First-principles data

crystal & symmetry & functional & bulk modulus by the RPA [GPa] & lab value \\
\hline
Au2 S1 & Pn-3m & the RPA on the bulk modulus (on r2SCAN's orbitals) & 80 & bulk modulus = 18.6 GPa (cubic cuprite-type, powder, 300 K, diamond-anvil cell synchrotron XRD) \\